DFT results

- HgZnSSe [P3m1, No. 156]: DFT-PBEsol cell parameter a 4.024 Å, lattice parameter c 6.785 Å, ρ 6.581 g cm⁻³, average nearest-neighbor distance ⟨d$_{NN}$⟩ 2.441 Å
- Ti2AlC MAX phase [P63/mmc], -1% biaxial strain in the (0001) plane: DFT-PBEsol cell parameter a 3.007 Å, lattice parameter c 13.69 Å, ρ 4.172 g cm⁻³, average nearest-neighbor distance ⟨d$_{NN}$⟩ 2.276 Å, min. Ti–1NN distance 2.080 Å, longest Ti–neighbour distance in the first coordination sphere 2.080 Å [measured: unstrained Ti2AlC (211 MAX phase, P63/mmc): density 4.1 g/cm³; unstrained Ti2AlC (Cr2AlC type, P63/mmc): a = 3.04 Å]
- titanium nickel silicide (TiNiSi) [F$\bar{4}$3m, No. 216], at 15 GPa: DFT-PBEsol cell parameter a 5.379 Å, ρ 5.745 g cm⁻³, average nearest-neighbor distance ⟨d$_{NN}$⟩ 2.329 Å, min. Ti–1NN distance 2.329 Å, longest Ti–neighbour distance in the first coordination sphere 2.329 Å, relative volume change -7.205 %
- perovskite MgCNi$_{3}$: DFT-PBEsol cell parameter a 3.772 Å, ρ 6.571 g cm⁻³, average nearest-neighbor distance ⟨d$_{NN}$⟩ 2.042 Å, min. C–1NN distance 1.886 Å, longest C–neighbour distance in the first coordination sphere 1.886 Å [measured: a = 3.812 Å (cubic anti-perovskite)]
- ilmenite-type MgGeO3 [R-3]: DFT-PBEsol cell parameter a 4.962 Å, lattice parameter c 13.76 Å, ρ 4.923 g cm⁻³, average nearest-neighbor distance ⟨d$_{NN}$⟩ 1.902 Å [measured: a = 4.937, c = 13.741 Å (298 K, X-ray powder diffraction), density 4.97 g/cm³ (ilmenite)]
- Be$_{5}$Co intermetallic [F$\bar{4}$3m, No. 216]: DFT-PBEsol cell parameter a 5.748 Å, ρ 3.637 g cm⁻³, average nearest-neighbor distance ⟨d$_{NN}$⟩ 2.142 Å [measured: a = 5.852 Å (UNi5 type); Be5Co (phase not stated): density 3.446 g/cm³ (X-ray density)]
- β-silver monoiodide [P6$_{3}$mc, No. 186]: DFT-PBEsol cell parameter a 4.559 Å, lattice parameter c 7.449 Å, ρ 5.815 g cm⁻³, average nearest-neighbor distance ⟨d$_{NN}$⟩ 2.792 Å, min. Ag–1NN distance 2.792 Å, longest Ag–neighbour distance in the first coordination sphere 2.794 Å [measured: a = 4.58, c = 7.49 Å (hexagonal, X-ray diffraction), density 5.68 g/cm³ (iodyrite)]
- rock-salt baria [Fm$\bar{3}$m, No. 225]: DFT-PBEsol cell parameter a 5.489 Å, ρ 6.158 g cm⁻³, average nearest-neighbor distance ⟨d$_{NN}$⟩ 2.745 Å, min. Ba–1NN distance 2.745 Å, longest Ba–neighbour distance in the first coordination sphere 2.745 Å [measured: a = 5.53 Å (rock salt), density 5.992 g/cm³ (rock salt, 298 K, X-ray density)]
- SrZnSbF [P4/nmm, No. 129]: DFT-PBEsol cell parameter a 4.259 Å, lattice parameter c 9.323 Å, ρ 5.768 g cm⁻³, average nearest-neighbor distance ⟨d$_{NN}$⟩ 2.603 Å
- LiC [Immm], +0.8% biaxial strain in the (001) plane: DFT-PBEsol cell parameter a 3.601 Å, cell parameter along the b axis 4.844 Å, lattice parameter c 5.289 Å, ρ 1.365 g cm⁻³, average nearest-neighbor distance ⟨d$_{NN}$⟩ 1.726 Å, min. C–1NN distance 1.260 Å [measured: LiC (Immm): a = 3.656, b = 4.834, c = 5.442 Å (single crystal, powder X-ray diffraction, on the paper's own axes); unstrained LiC (orthorhombic, Immm): density 1.31 g/cm³ (X-ray)]
- titanium niobium nitride (Ti$_{3}$NbN$_{4}$) [P4/mmm, No. 123]: DFT-r2SCAN cell parameter a 3.033 Å, lattice parameter c 8.549 Å, ρ 6.176 g cm⁻³, average nearest-neighbor distance ⟨d$_{NN}$⟩ 2.108 Å
- Mo [Im-3m], at 2.5 GPa: DFT-PBEsol cell parameter a 3.118 Å, ρ 10.51 g cm⁻³, average nearest-neighbor distance ⟨d$_{NN}$⟩ 2.700 Å, min. Mo–1NN distance 2.700 Å, longest Mo–neighbour distance in the first coordination sphere 2.700 Å, relative volume change -0.866 % [measured: Mo (Im-3m) at ambient pressure: density 10240 kg/m³; Mo (bcc, Im-3m) at ambient pressure: a = 3.147 Å (extrapolated to zero carbon content)]
- AlB2-type vanadium diboride, at 15 GPa: DFT-PBEsol cell parameter a 2.941 Å, lattice parameter c 2.929 Å, ρ 5.489 g cm⁻³, average nearest-neighbor distance ⟨d$_{NN}$⟩ 1.880 Å, min. V–1NN distance 2.243 Å, longest V–neighbour distance in the first coordination sphere 2.243 Å [measured: VB2 (AlB2 type, P6/mmm) at ambient pressure: a = 3.001, c = 3.061 Å; VB2 (hexagonal, P6/mmm) at ambient pressure: density 5.1 g/cm³ (theoretical density)]
- OsO$_{2}$ (osmium(IV) oxide) [P4$_{2}$/mnm, No. 136], at 5 GPa: DFT-PBEsol cell parameter a 4.441 Å, lattice parameter c 3.186 Å, ρ 11.75 g cm⁻³, average nearest-neighbor distance ⟨d$_{NN}$⟩ 1.941 Å, min. Os–1NN distance 1.941 Å, longest Os–neighbour distance in the first coordination sphere 1.994 Å [measured: OsO2 (P42/mnm) at ambient pressure: a = 4.5, c = 3.184 Å; OsO2 (rutile, P42/mnm) at ambient pressure: density 11.4 g/cm³]
- barium copper sulfide (BaCu$_{2}$S$_{2}$) [I4/mmm, No. 139]: DFT-r2SCAN cell parameter a 3.888 Å, lattice parameter c 12.63 Å, ρ 5.713 g cm⁻³, average nearest-neighbor distance ⟨d$_{NN}$⟩ 2.565 Å [measured: a = 3.91 Å]
- beryllium zinc sulfide (BeZnS$_{2}$) [P$\bar{4}$m2, No. 115]: DFT-PBEsol cell parameter a 3.584 Å, lattice parameter c 5.152 Å, ρ 3.475 g cm⁻³, average nearest-neighbor distance ⟨d$_{NN}$⟩ 2.168 Å, min. Be–1NN distance 2.126 Å, longest Be–neighbour distance in the first coordination sphere 2.126 Å
- rock-salt rubidium iodide [Fm$\bar{3}$m, No. 225]: DFT-PBEsol cell parameter a 7.293 Å, ρ 3.637 g cm⁻³, average nearest-neighbor distance ⟨d$_{NN}$⟩ 3.646 Å [measured: a = 7.342 Å (NaCl structure, 300 K), density 3.55 g/cm³ (cubic, 298 K)]
- lithium copper antimonide (Li$_{2}$CuSb) [F$\bar{4}$3m, No. 216], +2% uniaxial strain along [111]: DFT-PBEsol cell parameter a 6.288 Å, ρ 5.323 g cm⁻³, average nearest-neighbor distance ⟨d$_{NN}$⟩ 2.707 Å, min. Cu–1NN distance 2.706 Å, longest Cu–neighbour distance in the first coordination sphere 2.774 Å, avg. transverse strain ε$_{T}$ -0.188 %
- α-dilithium oxide: DFT-PBEsol cell parameter a 4.577 Å, ρ 2.070 g cm⁻³, average nearest-neighbor distance ⟨d$_{NN}$⟩ 1.982 Å, min. Li–1NN distance 1.982 Å, longest Li–neighbour distance in the first coordination sphere 1.982 Å [measured: a = 4.623 Å (diffraction), density 2.01 g/cm³ (298 K, theoretical density)]
- marcasite-type iron diselenide, -2.4% biaxial strain in the (100) plane: DFT-PBEsol cell parameter a 4.803 Å, cell parameter along the b axis 5.558 Å, lattice parameter c 3.464 Å, ρ 7.680 g cm⁻³, average nearest-neighbor distance ⟨d$_{NN}$⟩ 2.294 Å, min. Fe–1NN distance 2.294 Å [measured: FeSe2 (Pnnm): a = 4.789, b = 5.777, c = 3.579 Å (148 K, diffraction, on the paper's own axes); unstrained FeSe2 (ferroselite, Pnnm): density 7.2 g/cm³ (directly measured, natural mineral)]
- Y2C [R-3m], at 1.5 GPa: DFT-PBEsol cell parameter a 3.541 Å, lattice parameter c 18.06 Å, ρ 4.822 g cm⁻³, average nearest-neighbor distance ⟨d$_{NN}$⟩ 2.442 Å, min. C–1NN distance 2.442 Å, longest C–neighbour distance in the first coordination sphere 2.442 Å [measured: Y2C (R-3m) at ambient pressure: a = 3.625, c = 17.964 Å (diffraction)]
- AlBAs2 [P-4m2], at 2 GPa: DFT-PBEsol cell parameter a 3.621 Å, lattice parameter c 5.392 Å, ρ 4.406 g cm⁻³, average nearest-neighbor distance ⟨d$_{NN}$⟩ 2.201 Å, min. As–1NN distance 2.138 Å, longest As–neighbour distance in the first coordination sphere 2.390 Å
- rock-salt CaS [Fm-3m], -0.8% biaxial strain in the (111) plane: DFT-PBEsol cell parameter a 5.622 Å, ρ 2.697 g cm⁻³, average nearest-neighbor distance ⟨d$_{NN}$⟩ 2.811 Å, min. Ca–1NN distance 2.811 Å, longest Ca–neighbour distance in the first coordination sphere 2.811 Å, (111) out-of-plane strain 0.590 % [measured: unstrained CaS (cF8, Fm-3m): a = 5.68 Å; unstrained CaS (oldhamite, cubic, Fm-3m): density 2.59 g/cm³]
- AlB$_{2}$N$_{2}$P [P3m1, No. 156], -1.5% biaxial strain in the (0001) plane: DFT-r2SCAN cell parameter a 2.943 Å, lattice parameter c 7.456 Å, ρ 3.195 g cm⁻³, average nearest-neighbor distance ⟨d$_{NN}$⟩ 1.649 Å, (0001) out-of-plane strain 0.477 %
- half-Heusler LiZnAs [F-43m]: DFT-PBEsol cell parameter a 5.883 Å, ρ 4.804 g cm⁻³, average nearest-neighbor distance ⟨d$_{NN}$⟩ 2.547 Å, average nearest-neighbor distance around Zn (CN = 4) 2.547 Å [measured: a = 5.924 Å (fluorite), density 4.58 g/cm³ (zincblende)]
- B1 hafnium(III) nitride, at 5 GPa: DFT-PBEsol cell parameter a 4.476 Å, ρ 14.26 g cm⁻³, average nearest-neighbor distance ⟨d$_{NN}$⟩ 2.238 Å, min. N–1NN distance 2.238 Å, longest N–neighbour distance in the first coordination sphere 2.238 Å, relative volume change -1.682 % [measured: HfN (B1 (NaCl), Fm-3m) at ambient pressure: a = 4.524 Å; HfN (Fm-3m) at ambient pressure: density 14 g/cm³]
- IrRhCu$_{6}$ intermetallic [P$\bar{6}$m2, No. 187]: DFT-PBEsol cell parameter a 5.162 Å, lattice parameter c 4.177 Å, ρ 11.65 g cm⁻³, average nearest-neighbor distance ⟨d$_{NN}$⟩ 2.556 Å
- alpha-germanium(II) telluride: DFT-PBEsol cell parameter a 4.160 Å, lattice parameter c 10.49 Å, ρ 6.345 g cm⁻³, average nearest-neighbor distance ⟨d$_{NN}$⟩ 2.826 Å [measured: a = 4.173, c = 10.691 Å (300 K, diffraction), density 6.29 g/cm³ (rhombohedral, low-temperature, x-ray density)]
- potassium palladium carbide (K$_{2}$PdC$_{2}$) [P$\bar{3}$m1, No. 164], +1.5% uniaxial strain along [0001]: DFT-PBEsol cell parameter a 5.077 Å, lattice parameter c 5.303 Å, ρ 2.926 g cm⁻³, average nearest-neighbor distance ⟨d$_{NN}$⟩ 2.105 Å, min. Pd–1NN distance 2.013 Å, longest Pd–neighbour distance in the first coordination sphere 2.013 Å [measured: unstrained K2PdC2 (P-3m1): a = 5.076 Å (4 K, neutron powder diffraction)]
- ε-titanium(II) hydride: DFT-PBEsol cell parameter a 3.178 Å, lattice parameter c 4.133 Å, ρ 3.969 g cm⁻³, average nearest-neighbor distance ⟨d$_{NN}$⟩ 1.895 Å, average nearest-neighbor distance around Ti (CN = 8) 1.895 Å [measured: a = 4.44 Å (ε, face-centred tetragonal, face-centred tetragonal cell, cathodically formed hydride layer), density 3.9 g/cm³ (tetragonal)]
- wurtzite zinc monosulfide, +0.75% biaxial strain in the (0001) plane: DFT-PBEsol cell parameter a 3.809 Å, lattice parameter c 6.177 Å, ρ 4.169 g cm⁻³, average nearest-neighbor distance ⟨d$_{NN}$⟩ 2.325 Å, min. Zn–1NN distance 2.325 Å, longest Zn–neighbour distance in the first coordination sphere 2.328 Å [measured: unstrained ZnS (P63mc): a = 3.822, c = 6.27 Å (powder, X-ray diffraction); unstrained ZnS (wurtzite 2H, P63mc): density 4.09 g/cm³ (X-ray density)]
- C54 titanium disilicide [Fddd, No. 70]: DFT-PBEsol cell parameter a 4.758 Å, cell parameter along the b axis 8.170 Å, lattice parameter c 8.512 Å, ρ 4.177 g cm⁻³, average nearest-neighbor distance ⟨d$_{NN}$⟩ 2.525 Å, shortest Ti nearest-neighbor distance 2.538 Å [measured: a = 4.8, b = 8.268, c = 8.552 Å (diffraction, on the paper's own axes), density 4 g/cm³ (orthorhombic)]